{"compound": "VPt", "space_group": "P4/mmm", "system": "-1% uniaxial strain along [001]", "method": "PET-OMat-S (machine-learned potential)", "remark": "without LO-TO splitting", "top optical phonon [cm-1]": 219}
{"compound": "ScLiS2", "space_group": "R3m, no. 160", "method": "DFT-HSE06", "theoretical band gap [eV]": 2.7}
{"compound": "Y2O2Te", "space_group": "I4/mmm", "system": "-0.8% biaxial strain in the (110) plane", "method": "DFT-r2SCAN", "energy relative to the unstrained cell [meV/atom]": 1.514, "mean in-plane stress, positive in tension [GPa]": -1.451}
{"compound": "ordered HfS1.5Se0.5", "space_group": "Pm, no. 6", "system": "(100)-plane biaxial strain: -2.25%, cell clamped out of plane", "method": "r2SCAN+D3(BJ)", "lowest optical phonon at the zone centre (negative if imaginary) [cm⁻¹]": 62.49}
{"compound": "BaCaIn2AsP", "space_group": "C2/m, no. 12", "method": "TASK", "mean electron mass [m_e]": 0.40}
{"compound": "PbZn4Se2Te3", "space_group": "R3m", "method": "DFT-PBEsol", "hole mass (harmonic mean over directions) [m_e]": 0.289}
{"compound": "MoCo2", "space_group": "Cmcm, no. 63", "method": "DFT-HSE06", "lowest optical phonon at the zone centre (negative if imaginary) [cm⁻¹]": 119.9}
{"compound": "TlAs", "space_group": "P4/nmm, no. 129", "method": "rVV10", "mean Fermi velocity [10⁵ m/s]": 5.677}
{"compound": "KAg3HfSe4", "space_group": "P-43m, no. 215", "method": "DFT-HSE06", "mean electron mass [m_e]": 0.30}
{"compound": "ordered AlP0.5As0.5", "space_group": "R-3m, no. 166", "method": "rVV10", "density of states within about 0.2 eV of the Fermi level [states/eV per atom]": 0.331}
{"compound": "NbMnRuIr", "space_group": "F-43m, no. 216", "system": "(111) in-plane biaxial strain of +1%", "method": "DFT-PBEsol", "lowest optical phonon at the zone centre (negative if imaginary) [cm⁻¹]": 169.3}
{"compound": "ZrSn2S5Se", "space_group": "P3m1, no. 156", "method": "DFT (LDA)", "energy of formation [eV/atom]": -0.9}
{"compound": "ZnSe", "space_group": "P42/mnm", "observed": "ZnSe (F-43m): volume 22.55 Å³/atom (diffraction)", "method": "vdW-DF3-opt2", "volume [Å³/atom]": 24}
{"compound": "YCuAl", "space_group": "P-62m, no. 189", "method": "SevenNet-0 (machine-learned potential)", "energy of formation [eV/atom]": -0.5}
{"compound": "Pd2InSn", "space_group": "P4/mmm", "method": "LAK", "density of states within about 0.2 eV of the Fermi level [states/eV per atom]": 0.322}
{"compound": "ZnAsS3", "space_group": "C2/m, no. 12", "system": "fixed ZnPS3 cell", "method": "optB86b-vdW", "theoretical smallest direct gap [eV]": 1.645}